How well do first-principles methods describe C8H12Cl4FeN6 (P-1)?

Volume: calculated: r²SCAN+rVV10 10.49 Å³/atom | experiment: 10.74 Å³/atom (150 K, diffraction)